First-principles data

| Crystal | Symmetry | Case | Theory | Remark | Result | observed |
|---|---|---|---|---|---|---|
| SnPtSe4 | Imma | - | SCAN | - | atomic volume 25 Å³ per atom | - |
| L10 CoPt | - | - | PBEsol | - | atomic volume 13 Å³ per atom | volume 13.34 Å³/atom (diffraction) |
| Zr2AuAl3 | R-3m | - | PET-OMat-S (machine-learned potential) | - | K0 119 GPa | - |
| Ag8Al | I4/mmm | - | PBEsol | - | ΔEf 0.0 eV/atom | - |
| Hf2Ir2Co2GaAl | P-4m2 | -1.6% isotropic strain within the (001) plane | PBEsol | - | N(E) within ~0.2 eV of EF 0.480 states/eV per atom; spin polarisation of the electronic states near the Fermi level 16.17 %; largest local spin magnetic moment μ_spin 0.795 Bohr magnetons; strain energy per atom 4.686 meV atom⁻¹; average in-plane normal stress (+ tensile, − compressive) -2.613 GPa | - |
| trigonal BaSi2 | - | +1.5% isotropic strain within the (11-20) plane | HSE06 | - | N(E) within ~0.2 eV of EF 0.194 states/eV per atom; Fermi-surface average of vF 6.657 10⁵ m/s | - |
| Ti2Nb3Ni5 | P4/mmm | - | PBEsol | - | K0 142 GPa | - |
| PbLa2Nb2O9 | I4/mmm | in the BaLa2Nb2O9 lattice | PBE0 | - | calculated band gap 3.5 eV | - |
| Al2STe2 | Imm2 | - | HSE06 | doubtful | harmonic average of the effective mass of holes over crystal directions 0.579 m_0 | - |
| Ge2HfSe2Te2 | C2/m | - | rev-vdW-DF2 | - | atomic volume 28 Å³ per atom | - |
| BiPTe3 | R3m | - | r2SCAN+D3(BJ) | - | ΔEf 0.0 eV/atom | - |
| Ca2ZnTe3 | Immm | - | mTASK | - | harmonic average of the effective mass of holes over crystal directions 0.390 m_0 | - |
| CuAgPO3 | Pc | - | HSE06 | - | calculated direct gap Eg,dir 2.419 eV; harmonic average of the effective mass of holes over crystal directions 2.425 m_0 | - |
| Zr2Si | I4/mcm | -1.2% uniaxial strain along [110] | CHGNet 0.3.0 (machine-learned potential) | - | atomic volume 20 Å³ per atom | unstrained Zr2Si (I4/mcm): volume 19.39 Å³/atom (diffraction) |
| CuNiO2 | R-3m | - | MS0 | doubtful: it includes the strain energy of another functional's geometry | ΔEf -1.0 eV/atom | - |
| C4HN5 | P2_1/c | - | GW (G0W0@PBEsol) | - | calculated band gap 6.6 eV | - |
| anti-K2NiF4-type Ca4Bi2O | - | ε_[100] = +1%, uniaxial | PBEsol | - | harmonic average of the effective mass of holes over crystal directions 0.175 m_0; strain energy per atom 0.621 meV atom⁻¹; uniaxial stress (+ tensile, − compressive) 0.863 GPa | - |
| Sr3Zr2O7 | I4/mmm | - | MACE-MPA-0 (machine-learned potential) | - | atomic volume 15 Å³ per atom | - |
| AgAlO2 | P63/mmc | +2.4% biaxial strain in the (11-20) plane, other dimensions held | HSE06+BSE | - | 589 nm reflectivity 18.07 %; n at 589 nm 2.479 | - |
| Fe5WSi4 | P4/mmm | - | PET-OMat-S (machine-learned potential) | - | second-order elastic constant C44 128.6 GPa; Hill-averaged Poisson ratio 0.273; longitudinal sound velocity vl (polycrystalline) 6.974 km s⁻¹; transverse sound velocity vt of the polycrystalline aggregate 3.899 km s⁻¹; elastic Debye temperature θD 581.2 K | - |
| inverse Heusler Fe2CoGe | - | ε_[001] = +1%, uniaxial | r2SCAN | - | net magnetic moment μ 1.5 μB per atom | unstrained Fe2CoGe (F-43m): saturation moment per atom 1.25 μB (polycrystal, 5 K, SQUID magnetometry at 5 T) |
| Ge2ZrF8 | C2/m | uniaxial [010] strain of +1%, laterally clamped | rev-vdW-DF2 | doubtful | electron effective mass m* 1.36 m_0 | - |
| HfWS2Te2 | P3m1 | - | vdW-DF | doubtful: it includes the strain energy of another functional's geometry | ΔEf -0.7 eV/atom | - |
| kesterite-type Cu2ZnSnS4 | - | - | r2SCAN0 | - | calculated band gap 2.4 eV | - |
| Ti2GaC MAX phase | P63/mmc | - | PBEsol | - | N(E) within ~0.2 eV of EF 0.335 states/eV per atom | - |
| BaFeSbO6 | P312 | - | SevenNet-0 (machine-learned potential) | - | atomic volume 16 Å³ per atom | - |
| RbTlSc2Se4 | P-6m2 | - | GAM | - | atomic volume 29 Å³ per atom | - |
| ScICl | P1 | Cm-ordered | rev-vdW-DF2 | - | theoretical density 4.058 g/cm³; average nearest-neighbor distance ⟨dNN⟩ 2.689 Å | - |
| V5RhGa2 | P-4m2 | - | LDA | doubtful: it includes the strain energy of another functional's geometry | ΔEf -0.4 eV/atom | - |
| ScAlSi2 | P-3m1 | - | HISS | - | atomic volume 18 Å³ per atom | - |
| Ti3Co2Au3 | P-62m | - | r2SCAN | - | ΔEf -0.4 eV/atom | - |
| CrB-type MnB | - | +1% isotropic strain within the (001) plane | r2SCAN | - | N(E) within ~0.2 eV of EF 0.352 states/eV per atom; Fermi-surface average of vF 3.409 10⁵ m/s; spin polarisation of the electronic states near the Fermi level 11.03 %; largest local spin magnetic moment μ_spin 2.351 Bohr magnetons | - |